r2SCAN+SOC gives Zr3Rh2Pt (P4/mmm) a volume of 18.0 Å³ per atom.
r2SCAN meta-GGA gives Mn2RhN (No. 187) a volume of 9.9 Å³ per atom.
DFT (PBEsol) gives Ba2CoPtN (No. 123) (remark: not the ground state; doubtful) a volume of 21.7 Å³ per atom.
DFT (PBEsol) predicts that cadmium(II) oxide (No. 221) has a volume of 12.1 Å³ per atom. Measurements on CdO (Fm-3m) find a volume of 12.94 Å³/atom (diffraction).
SOGGA11 gives SnGe4Se5 (No. 71) a volume of 21.7 Å³ per atom.
rev-vdW-DF2 gives Sb2STe2 (No. 10) a volume of 30.0 Å³ per atom.
EAM (force field) predicts that Co3Ni (P-6m2) has a volume of 11.1 Å³ per atom.
DFT (PBEsol) predicts that Nb2Fe3Ni4 (No. 12) has a volume of 11.9 Å³ per atom.
DFT (PBEsol) gives VSn2 (No. 180) a volume of 19.0 Å³ per atom. Experimentally, VSn2 (Fddd) has a volume of 20.24 Å³/atom (diffraction).
r2SCAN meta-GGA gives MoRu2Al6 (No. 69) a volume of 14.2 Å³ per atom.
PET-OMat-S (machine-learned potential) gives Fe3Pd4Si (No. 139) (remark: not the ground state) a volume of 13.8 Å³ per atom.
r2SCAN+rVV10 gives PtZrTiSe6 (No. 8) a volume of 23.2 Å³ per atom.
PET-OMat-S (machine-learned potential) predicts that In2Al5As4Bi3 (No. 160) has a volume of 29.2 Å³ per atom.
PET-OMat-S+D3(BJ) (machine-learned potential) gives ZnS (P3m1) a volume of 19.5 Å³ per atom. In the lab, ZnS (8-layer polytype, P63mc) shows a volume of 19.71 Å³/atom (diffraction).
rVV10 predicts that TaNbI6Br2 (No. 5) (uniaxial strain ε = -0.75% along [010]) has a volume of 34.4 Å³ per atom.
PET-MAD-S 1.6 (machine-learned potential) predicts that Hf2CTe (No. 194) has a volume of 17.4 Å³ per atom.